Computed values

Task: estimate the SevenNet-l3i5 (machine-learned potential) result for BaTa2As2O11 [R-3m] (remark: without LO-TO splitting).
Answer: highest phonon wavenumber at q = 0 (without LO–TO splitting) 1004 cm^-1

Q: What does vdW-DF-C09 give for SiH8 [I-4m2] (under 1 GPa) (remark: without LO-TO splitting)?
A: The highest phonon wavenumber at q = 0 (without LO–TO splitting) is 4086 cm^-1.

Q: What does DFT (PBEsol) give for SrMg2Ag2 [I4/mmm] (remark: without LO-TO splitting)?
A: The highest phonon wavenumber at q = 0 (without LO–TO splitting) is 253 cm^-1.

Q: What does PET-MAD-S 1.6 (machine-learned potential) give for LaTlInYSe4 [P2/m] (remark: without LO-TO splitting)?
A: The highest phonon wavenumber at q = 0 (without LO–TO splitting) is 174 cm^-1.

Q: What does DFT (PBEsol) give for FeRh2In3 [P4/mmm] (remark: not the ground state; without LO-TO splitting)?
A: The highest phonon wavenumber at q = 0 (without LO–TO splitting) is 201 cm^-1.

Q: What does PET-MAD-S 1.6 (machine-learned potential) give for Ag2CuAl5 [Cmmm] (remark: without LO-TO splitting)?
A: The highest phonon wavenumber at q = 0 (without LO–TO splitting) is 370 cm^-1.

Q: What does PET-MAD-S 1.6 (machine-learned potential) give for ScSeF [P6_3mc] (remark: without LO-TO splitting)?
A: The highest phonon wavenumber at q = 0 (without LO–TO splitting) is 372 cm^-1.

Task: estimate the PET-OMat-S (machine-learned potential) result for UAgP2 [I4/mmm] (remark: without LO-TO splitting).
Answer: highest phonon wavenumber at q = 0 (without LO–TO splitting) 337 cm^-1

Task: estimate the BEEF-vdW result for Sr2AsCl [R-3m] (remark: without LO-TO splitting).
Answer: highest phonon wavenumber at q = 0 (without LO–TO splitting) 163 cm^-1

Q: What does EAM (force field) give for Ti4Cu3 [I4/mmm] (remark: without LO-TO splitting)?
A: The highest phonon wavenumber at q = 0 (without LO–TO splitting) is 275 cm^-1.

Q: What does PET-OMat-S (machine-learned potential) give for KGaBiH [P3m1] (remark: without LO-TO splitting)?
A: The highest phonon wavenumber at q = 0 (without LO–TO splitting) is 1454 cm^-1.

Task: estimate the PET-OMAD-S (machine-learned potential) result for BiSbSe3 [C2/m] (remark: doubtful: it relaxed to a cell whose proportions differ from the given one's by over 8%; without LO-TO splitting).
Answer: highest phonon wavenumber at q = 0 (without LO–TO splitting) 186 cm^-1

Q: What does rigid-ion Morse (force field) give for BaZr4O9 [Pmmn] (remark: without LO-TO splitting)?
A: The highest phonon wavenumber at q = 0 (without LO–TO splitting) is 995 cm^-1.

Q: What does MACE-MPA-0 (machine-learned potential) give for Zr3Se [Cmcm] (remark: without LO-TO splitting)?
A: The highest phonon wavenumber at q = 0 (without LO–TO splitting) is 190 cm^-1.

Q: What does PET-OMat-S (machine-learned potential) give for CoS2O7 [P-1] (remark: without LO-TO splitting)?
A: The highest phonon wavenumber at q = 0 (without LO–TO splitting) is 1268 cm^-1.

Q: What does MACE-MPA-0 (machine-learned potential) give for Zn6MnO8 [Fm-3m] (remark: without LO-TO splitting)?
A: The highest phonon wavenumber at q = 0 (without LO–TO splitting) is 561 cm^-1.

Task: estimate the MACE-MPA-0 (machine-learned potential) result for Ta2MoMn [Fm-3m] (remark: without LO-TO splitting).
Answer: highest phonon wavenumber at q = 0 (without LO–TO splitting) 228 cm^-1

Task: estimate the DFT-LDA result for YInF6 [R-3] (remark: doubtful: it relaxed to a cell whose proportions differ from the given one's by over 8%; without LO-TO splitting).
Answer: highest phonon wavenumber at q = 0 (without LO–TO splitting) 568 cm^-1

Q: What does MACE-MPA-0 (machine-learned potential) give for Sr2LaNbO6 [C2/m] (remark: without LO-TO splitting)?
A: The highest phonon wavenumber at q = 0 (without LO–TO splitting) is 714 cm^-1.

Task: estimate the MACE-MPA-0 (machine-learned potential) result for VPtAl [P6_3/mmc] (remark: without LO-TO splitting).
Answer: highest phonon wavenumber at q = 0 (without LO–TO splitting) 301 cm^-1

Q: What does MACE-MPA-0+D3(BJ) (machine-learned potential) give for Mg2PbO4 [C2/m] (remark: without LO-TO splitting)?
A: The highest phonon wavenumber at q = 0 (without LO–TO splitting) is 601 cm^-1.

Q: What does r2SCAN meta-GGA give for MgS [P3m1] (remark: without LO-TO splitting)?
A: The highest phonon wavenumber at q = 0 (without LO–TO splitting) is 429 cm^-1.
In experiments on MgS (Fm-3m), the highest zone-centre phonon is 240 cm⁻¹ (infrared spectroscopy).

Task: estimate the SevenNet-0 (machine-learned potential) result for ZnInAsSe [R3m] (remark: without LO-TO splitting).
Answer: highest phonon wavenumber at q = 0 (without LO–TO splitting) 197 cm^-1

Task: estimate the PET-MAD-S 1.6 (machine-learned potential) result for Nb3MoC4 [I4/mmm] (remark: without LO-TO splitting).
Answer: highest phonon wavenumber at q = 0 (without LO–TO splitting) 551 cm^-1